Task: estimate the GGA-PBE result for Nb5Si3 (I4/mcm).
Answer: volume 16.2 Å³ per atom
In experiments on it, the volume is 16.03 Å³/atom (diffraction).

Task: estimate the r²SCAN+D4 result for Zn3In2S6 (P3m1).
Answer: volume 21.3 Å³ per atom
As measured, it has a volume of 22.29 Å³/atom (diffraction).

Task: estimate the HSEsol result for Ba2YCu4O8 (Cmmm).
Answer: volume 13.2 Å³ per atom
Measurements on Ba2YCu4O8 (Cmmm) find a volume of 13.49 Å³/atom (295 K, diffraction).

Q: What does AM05 give for BaSn2S5 (Pccn)?
A: The volume is 25.6 Å³ per atom.
As measured, BaSn2S5 (Pccn) has a volume of 25.21 Å³/atom (293 K, diffraction).

Q: What does HSEsol give for rutile RuO2?
A: The volume is 10.2 Å³ per atom.
In experiments on RuO2 (P42/mnm), the volume is 10.45 Å³/atom (diffraction).

Q: What does revPBE give for pyrite-type NiS2 (Pa-3)?
A: The volume is 15.4 Å³ per atom.
When it is measured, the volume is 15.24 Å³/atom (135 K, diffraction).

Q: What does GGA-PBE give for RDP (RbH2PO4) (I-42d)?
A: The volume is 13.8 Å³ per atom.
When RbH2PO4 (Fdd2) is measured, the volume is 13.04 Å³/atom (diffraction).

Task: estimate the RPBE result for xenotime YPO4.
Answer: volume 12.7 Å³ per atom
Measurements on it find a volume of 11.87 Å³/atom (diffraction).

Task: estimate the PBE+D3 result for V2CAs MAX phase.
Answer: volume 11.5 Å³ per atom

Q: What does rVV10 give for matlockite-type BiOBr?
A: The volume is 21.8 Å³ per atom.
Experimentally, BiOBr (P4/nmm) has a volume of 20.64 Å³/atom (diffraction).

Q: What does PET-OMat (a learned potential that was trained on PBE), at its own relaxed structure and not DFT's give for CsCl-type RhAl?
A: The volume is 13.5 Å³ per atom.

Task: estimate the optB88-vdW result for Ti4O7 (P-1).
Answer: volume 10.6 Å³ per atom
In the lab, it shows a volume of 10.57 Å³/atom (diffraction).

Q: What does rev-vdW-DF2 give for γ-Ge3N4?
A: The volume is 10.1 Å³ per atom.

Task: estimate the revPBE result for n = 2 Ruddlesden–Popper Sr3Ti2O7.
Answer: volume 13.5 Å³ per atom
Measurements on Sr3Ti2O7 (I4/mmm) find a volume of 12.92 Å³/atom (diffraction).

Q: What does GGA-PBEsol give for A15 Mo3Ga?
A: The volume is 14.8 Å³ per atom.
In experiments on Mo3Ga (Pm-3n), the volume is 15.05 Å³/atom (45 K, diffraction).

Task: estimate the r²SCAN0 result for argutite (GeO2).
Answer: volume 9.1 Å³ per atom
Measurements on GeO2 (P42/mnm) find a volume of 9.26 Å³/atom (diffraction).